Calculated properties

mBJ predicts that ZnSc2ZrN4 (space group I-4) has a direction-averaged hole mass m_h (harmonic mean) of 2.277 m0.
PBE0+SOC predicts that Ag2Bi2SeSF4 (space group Amm2) has a highest Gamma-point phonon wavenumber of the calculated cell of 387.3 1/cm.
r2SCAN meta-GGA predicts that ScInBiO2 (space group I4mm) (-2.4% biaxial strain in the (001) plane) (remark: without LO-TO splitting) has a maximum zone-center phonon frequency (no LO-TO splitting) of 597 1/cm.
rMS-RPBEl predicts that barium strontium cadmium telluride (BaSr2CdTe4) (space group P2/m) has a heat of formation of -1.4 eV/atom.
DFT (PBEsol) gives the Cd-Au-Al compound CdAu5Al (space group P4/mmm) a DOS within ~0.2 eV of E_F of 0.306 states/eV per atom.
r²SCAN+SOC predicts that vanadium gallium aluminum nitride (V4GaAlN2) (space group P-6m2) has a DOS within ~0.2 eV of E_F of 0.705 states/eV per atom.
HISS predicts that NaGaS2 (space group I4/mcm) has a direction-averaged hole mass m_h (harmonic mean) of 0.831 m0, a modulus of rigidity (Hill average) of 15.76 GPa, a Young's modulus E in the Hill approximation of 41.24 GPa, a C11 of 64.58 GPa, a C12 of 25.66 GPa and a C13 of 7.53 GPa.
TPSSh predicts that tin oxide (SnO2) (space group C2/m) has a theoretical minimum direct band gap of 2.837 eV. Measurements on SnO2 (P42/mnm) find a band gap of 3.6 eV (300 K, optical).